First-principles data

PBE predicts that AlAs₄BGa₂ (space group Pm) (P = 1.5 GPa) has a lattice constant a of 5.534 Å, a lattice constant b of 3.852 Å, a lattice constant c of 7.763 Å, a density of 4.786 g/cm³, a mean distance to the nearest neighbour of 2.285 Å and a shortest distance from B to its first shell of neighbours of 2.102 Å.
PBEsol predicts that CdHgSe2 (space group P3m1) (on the lattice of CdHgS2) has a mean distance to the nearest neighbour of 2.533 Å and a mean distance from the Se site to its 4 nearest neighbours of 2.537 Å.
r²SCAN+rVV10 gives MoS₇SeW₃ (space group P3m1) (remark: doubtful: it includes the strain energy of another functional's geometry) an energy of formation of -0.9 eV per atom.
PW91 gives delafossite CoO₂Pd (-1.5% [11-20] uniaxial strain, lateral dimensions fixed) a computed band gap of 0.0 eV. Experimentally, unstrained CoO2Pd (delafossite, R-3m) has a band gap of 0 eV (metallic, no gap).